Crystal, Space group, Case, Functional, Remark, Result, experiment
HfSiO4, P-4m2, -, DFT (PBEsol), -, theoretical density 7.596 g/cc; mean nearest-neighbor separation 1.879 Å; a-axis length 3.315 Å; unit cell dimension c 5.384 Å; mean distance d_avg of the 4 nearest atoms from the Si site 1.820 Å, HfSiO4 (phase not stated): density 6.97 g/cm³
HfSi, Cmmm, -, PET-OMat-S (machine-learned potential), doubtful: it relaxed to a cell whose proportions differ from the given one's by over 8%, average volume per atom 17.8 Å³ per atom, HfSi (Pnma): volume 16.97 Å³/atom (diffraction)
2H-AlP, -, at the lattice parameters of GaP, DFT (PBE), without LO-TO splitting, highest optical phonon frequency at Γ 427 cm-1, -
Ag3CdNiSe4, P-43m, +0.5% uniaxial deformation along [001], DFT (PBE), -, magnetization M 0.12 μB per atom, -